Simulation summary

Within MACE-MPA-0 (machine-learned potential), Lu3CuO6 (P-1) (+3% uniaxial strain along [100]) is found to have an energy relative to the unstrained cell of 5.242 meV/atom and a uniaxial stress, positive in tension of 4.418 GPa.
scheelite-type yttrium vanadate was studied in DFT (r2SCAN), where its elastic constant C44 equals 61.83 GPa, its highest zone-centre vibration of the computed cell equals 846.6 cm⁻¹, its Poisson's ratio (Hill average) equals 0.317, its longitudinal speed of sound in a polycrystal equals 7.116 km/s, its transverse speed of sound in a polycrystal equals 3.682 km/s and its elastic Debye temperature equals 538.5 K. Experiment gives YVO4 (I41/amd) a Poisson's ratio of 0.33 (single crystal, Nd-doped).
Within DFT (PBEsol), In3GaAsSb3 (Pm) is found to have a volume of 31.5 Å³ per atom.
ordered Sn0.5Ge2.5C (#160) (+0.75% equibiaxial strain in (0001)) was studied in GFN1-xTB (tight binding), where its density of states within about 0.2 eV of the Fermi level equals 0.143 states/eV per atom, its energy relative to the unstrained cell equals 1.011 meV/atom and its mean in-plane stress, positive in tension equals 0.914 GPa.
Within DFT (r2SCAN), TiRhAg2Al8 (#89) (using the TiRhCu2Al8 cell parameters) is found to have a density of states within about 0.4 eV of the Fermi level of 0.428 states/eV per atom.
TlS3Cl (#160) was studied in TM, where its volume equals 28.0 Å³ per atom.
Within rigid-ion Morse (force field), distrontium stannate (#55) is found to have a volume of 15.1 Å³ per atom.
Within r2SCAN+SOC, SrRhGa (P4/nmm) is found to have a volume of 23.9 Å³ per atom.
Ag2NaTa3O9 (#164) was studied in r2SCAN-L, where its volume equals 12.5 Å³ per atom.
Within DFT (r2SCAN), HfZr2N (#5) is found to have a density of 8.648 g/cm³, a mean distance to the nearest neighbour of 2.250 Å, a lattice constant a of 5.609 Å, a lattice constant b of 9.790 Å, a lattice constant c of 5.245 Å and a β of the conventional cell of 90.79 °.
Within DFT-LDA, Cs2RuO2Cl4 (I4/mmm) is found to have a lowest optical phonon at the zone centre (negative if imaginary) of -112.3 cm⁻¹.
gallium monosulfide (#166) was studied in r2SCANh, where its calculated band gap equals 2.52 eV. When GaS (3-layer polytype, R-3m) is measured, the band gap is 2.55 eV (film, room-temperature photoluminescence).